Calculated properties

MgGeO₃ ilmenite (P = 3 GPa) was studied in HSE06@PBE, where its calculated lowest direct band-gap energy E_dir equals 5.989 eV. As measured, MgGeO3 (Pbca) at ambient pressure has an optical gap of 5.68 eV (polycrystal, 295 K, diffuse reflectance).